We ran HSE06 on CuGe2Sb3 (Imm2) and found that its computed band gap is 0.0 eV.
We ran r2SCAN on tetragonal intermetallic Nb4TiMo3 (P4/mmm) and found that its density of states within about 0.2 eV of the Fermi level is 0.984 states/eV per atom.
When hexagonal BaZnGe (barium zinc germanide) (P63/mmc) (under biaxial strain of +0.8% in the (0001) plane) is calculated with PBEsol, the lowest optical phonon at the zone centre (negative if imaginary) is 64.30 cm⁻¹.
When Zn4STe3 (R3m) is calculated with HSE06, the computed smallest direct gap is 1.431 eV.
We ran r2SCAN on tetragonal KGaSe2 (potassium gallium selenide) (I-42d) and found that its formation energy is -1.1 eV/atom.
When tetragonal Na2MnSnS4 (sodium manganese tin sulfide) (I-4) ((001) plane strained biaxially by +3%, remaining dimensions unchanged) is calculated with HSE06, the net magnetic moment is 0.0 μB/atom.
When Tl2PdClBr3 (Amm2) is calculated with LDA, the volume is 30 Å³/atom.
When TaIr3 (P63/mmc) (on the lattice of TaNi3) is calculated with PBEsol, the phonon-limited resistivity at 300 K is 4 μΩ cm.
When orthorhombic intermetallic PtAu (Pmmn) is calculated with r2SCAN, the phonon-limited resistivity at 300 K is 10 μΩ cm. In experiments on Au0.5Pt0.5 (alloy), the resistivity is 43.5 μΩ cm (quenched single-phase solid solution, approximate maximum near 50% Au).
When hexagonal magnesium boron nitride is calculated with HSE06 (remark: without LO-TO splitting), the highest zone-center phonon frequency is 1874 cm-1.
We ran GW (G0W0 from r2SCAN) on tetragonal Ga2AlAs3 (gallium aluminum arsenide) (I-4m2) (in the Ga2AlP3 lattice) and found that its computed band gap is 1.8 eV.
When cubic intermetallic GdPd2In (Fm-3m) (under biaxial strain of +1% in the (001) plane) is calculated with PET-OMat-S (machine-learned potential), the lowest optical phonon at the zone centre (negative if imaginary) is 49.97 cm⁻¹.
When CaNi2P2 (Fmmm) (on the lattice of SmNi2P2) is calculated with PBEsol+DMFT, the largest lasting moment of a d shell in the paramagnet is 0.056 μB, the largest instantaneous moment of a d shell is 0.963 μB and the mass enhancement of the quasiparticles is 1.222.
We ran r2SCAN on tetragonal CsLiSe (cesium lithium selenide) (P42/mmc) and found that its formation energy is -0.9 eV/atom.
When monoclinic Pt3Si (platinum silicide) (C2/m) is calculated with r2SCAN, the density of states within about 0.4 eV of the Fermi level is 0.300 states/eV per atom.
We ran PET-OMat-S (machine-learned potential) on cubic intermetallic Ti2PdAu (Fm-3m) and found that its lowest optical phonon at the zone centre (negative if imaginary) is 35.14 cm⁻¹.
When tetragonal intermetallic MgRh2Al (P4/mmm) is calculated with r2SCAN, the formation energy is -0.9 eV/atom.
When tetragonal Al2GaP2Sb (I-4m2) is calculated with HSE06, the computed band gap is 1.7 eV.
When tetragonal ordered Mg0.25Cd0.25Hg0.5S (I-42m) (in the MgCdHg2Se4 lattice) is calculated with HSE06, the computed smallest direct gap is 1.366 eV.
When orthorhombic magnesium titanate (Cmcm) (in the MgSiO3 lattice) is calculated with rigid-ion Morse (force field), the lowest optical phonon at the zone centre (negative if imaginary) is 134.9 cm⁻¹.
We ran AM05 on RbBaP (P63/mmc) and found that its lowest optical phonon at the zone centre (negative if imaginary) is 50.33 cm⁻¹.
When trigonal ordered LiNbSe1.5S0.5 (P3m1) is calculated with MS-PBEl, the mean electron effective mass is 0.54 m_e.
When TiTa2Al4 (I4/mmm) is calculated with MS-B86bl, the volume is 17 Å³/atom.
We ran rVV10+SOC on Ba2MnTeO6 (Fm-3m) (remark: not the ground state) and found that its net magnetic moment is 0.5 μB/atom.
When orthorhombic ordered Ga0.5Al0.5P0.25Sb0.75 (Fmm2) is calculated with PBEsol, the bulk modulus is 59 GPa.
We ran r2SCAN on LaIr2Al2 (I4/mmm) and found that its density is 10.04 g/cm³, its mean distance to the nearest neighbour is 2.630 Å, its lattice constant a is 4.332 Å, its lattice constant c is 10.17 Å and its mean distance from the Al site to its 5 nearest neighbours is 2.519 Å.
We ran PBEsol on rhombohedral CuPSSi (R3m) and found that its shear modulus (Hill average) is 46.93 GPa, its Young's modulus (Hill average) is 121.7 GPa, its elastic constant C11 is 167.2 GPa, its elastic constant C12 is 70.13 GPa, its elastic constant C13 is 59.65 GPa and its elastic constant C33 is 186.7 GPa.
When monoclinic strontium tetrasulfide (P2/m) is calculated with r2SCAN, the density is 2.854 g/cm³, the mean distance to the nearest neighbour is 2.241 Å, the lattice constant a is 3.938 Å, the lattice constant b is 4.137 Å, the lattice constant c is 7.834 Å and the mean distance from the S site to its first shell of neighbours is 2.040 Å.
We ran optB86b-vdW on TiGaSi (Cmcm) and found that its computed band gap is 0.0 eV.
When BaLaNb2O6 (P4/mmm) is calculated with PBEsol, the volume is 13 Å³/atom.
When B1-molybdenum mononitride is calculated with AM05, the volume is 10 Å³/atom. Experimentally, MoN (P63mc) has a volume of 10.01 Å³/atom (diffraction).
We ran HSE06 on tetragonal Al2AsBP2 (I-4m2) (+2% axial strain along [100] at fixed cross-section) and found that its computed smallest direct gap is 1.506 eV.